Computed values

[LDA] full-Heusler LuNi₂Sn: DOS near EF (about ±0.2 eV) = 0.627 states/eV per atom, mean magnitude of the group velocity on the Fermi surface = 4.040 10⁵ m/s
[r2SCAN] tetragonal intermetallic LiAg in #123, m/n superlattice, m = 1, n = 1: atomic volume = 15.5 Å³ per atom; vs expt.: LiAg (Pm-3m): volume 15.90 Å³/atom (diffraction)
[PET-OMat-S (machine-learned potential)] hexagonal lithium arsenide in #194, uniaxial [0001] strain of +1%: E(ε) − E(0) = 0.480 meV per atom, σ (uniaxial, tension positive) = 0.931 GPa
[PBEsol] tetragonal intermetallic Ti₂PtAl in #139: heat of formation = -0.71 eV atom⁻¹
[LDA (VWN)] trigonal intermetallic AgNiAl₃ in #156: DOS near EF (about ±0.2 eV) = 0.196 states/eV per atom
[LAK] rhombohedral potassium scandium telluride (KScTe₂) in #166: calculated E_gap = 1.33 eV
[LDA] AgBaAs in P-6m2: atomic volume = 26.1 Å³ per atom; vs expt.: AgBaAs (P63/mmc): volume 27.32 Å³/atom (diffraction)
[r2SCAN] trigonal niobium boride (Nb₂B) in #164, in the unit cell of Nb₂C: product of resistivity and electron mean free path in the ab plane = 8.340 10⁻¹⁶ Ω m², ρλ along the c-axis = 15.57 10⁻¹⁶ Ω m²